[GGA-PBEsol] F6LiRbZn (space group P312, no. 149), +1.5% uniaxial strain along [0001], other dimensions held (remark: without LO-TO splitting): top optical phonon = 461 cm-1
[r²SCAN] SSe3Sn2Zn2 (space group R3m, no. 160) (remark: without LO-TO splitting): top optical phonon = 293 cm-1
[r²SCAN] Rh5Zn (space group P4/mmm, no. 123), +0.8% biaxial strain in the (001) plane (remark: without LO-TO splitting): top optical phonon = 236 cm-1
[r²SCAN] BaSe3 (space group P-421m, no. 113) (remark: without LO-TO splitting): top optical phonon = 254 cm-1
[r²SCAN+rVV10] Ti2MoS5Se (space group P3m1) (remark: without LO-TO splitting): top optical phonon = 409 cm-1
[HSE06] Bi2O7Sr2 (space group Imma, no. 74), +0.5% biaxial strain in the (010) plane (remark: without LO-TO splitting): top optical phonon = 707 cm-1
[PET-OMAD-S (machine-learned potential)] AuPSr2 (space group R-3m, no. 166) (remark: without LO-TO splitting): top optical phonon = 212 cm-1
[PET-MAD-S 1.6 (machine-learned potential)] InGa3P3As (space group P3m1) (remark: without LO-TO splitting): top optical phonon = 375 cm-1
[MACE-MPA-0 (machine-learned potential)] AgLiRh4 (space group Pmmm, no. 47) (remark: without LO-TO splitting): top optical phonon = 436 cm-1
[PET-OMat-S (machine-learned potential)] Au3PSSe3 (space group Cm, no. 8) (remark: without LO-TO splitting): top optical phonon = 411 cm-1
[GGA-PBEsol] CTa (space group P-62m, no. 189), on the lattice of TaN (remark: without LO-TO splitting): top optical phonon = 879 cm-1
[SevenNet-l3i5 (machine-learned potential)] AuCs5O2Te (space group P4/mmm, no. 123) (remark: without LO-TO splitting): top optical phonon = 521 cm-1
[r²SCAN] Hg4SeTe3 (space group R3m, no. 160) (remark: without LO-TO splitting): top optical phonon = 158 cm-1
[PET-OMAD-S (machine-learned potential)] RuV5 (space group Cmmm, no. 65), +0.75% biaxial strain in the (100) plane (remark: without LO-TO splitting): top optical phonon = 303 cm-1
[r²SCAN] MoN2 (space group P63/mmc), at 10 GPa (remark: without LO-TO splitting): top optical phonon = 1178 cm-1
[PET-MAD-S 1.6 (machine-learned potential)] Ca2CuO3 (space group Immm, no. 71), +1.5% uniaxial strain along [001], other dimensions held (remark: without LO-TO splitting): top optical phonon = 651 cm-1; vs observed: unstrained Ca2CuO3 (Immm): highest zone-centre phonon 670 cm⁻¹ (powder, FTIR transmission)